DFT results

a hybrid's calculation of manganese's light (HSE06 ΔSCF on r²SCAN+U's structure, scaled to measurement) gives B1 MgS a Mn²⁺ photoluminescence (PL) energy of 1.88 eV.
a hybrid's calculation of manganese's light (HSE06 ΔSCF on r²SCAN+U's structure, scaled to measurement) predicts that BaCaZnGa2GeO8 [Pc] has a Mn²⁺ photoluminescence (PL) energy of 2.22 eV.